When Na2RuO2Cl4 [I4/mmm] is calculated with PBEsol (remark: without LO-TO splitting), the highest zone-center phonon is 890 cm-1. When L12 FePd<sub>3</sub> [No. 221] (+3% biaxial strain in the (110) plane) is calculated with PBEsol (remark: without LO-TO splitting), the highest zone-center phonon is 234 cm-1. When Sr4PbO5 [I4] is calculated with HSE06 (remark: without LO-TO splitting), the highest zone-center phonon is 369 cm-1. When Mo2 S7 Se1 W2 [No. 156] (-0.75% biaxial strain in the (0001) plane) is calculated with PET-OMAD-S+D3(BJ) (machine-learned potential) (remark: without LO-TO splitting), the highest zone-center phonon is 471 cm-1. We ran PET-MAD-S 1.6 (machine-learned potential) on Al1 As1 In1 Sb1 [No. 25] (remark: without LO-TO splitting) and found that its highest zone-center phonon is 346 cm-1. We ran MACE-MPA-0 (machine-learned potential) on Sb2 Sc1 Ti2 Zr1 [No. 107] (remark: without LO-TO splitting) and found that its highest zone-center phonon is 241 cm-1. We ran MACE-MPA-0 (machine-learned potential) on Hf1 Mg2 Y3 [No. 123] (remark: without LO-TO splitting) and found that its highest zone-center phonon is 200 cm-1. We ran PBEsol on zincblende beryllium telluride (+1% uniaxial strain along [001]) (remark: without LO-TO splitting) and found that its highest zone-center phonon is 469 cm-1. In experiments on BeTe (F-43m), the highest zone-centre phonon is 461 cm⁻¹ (film, Raman scattering).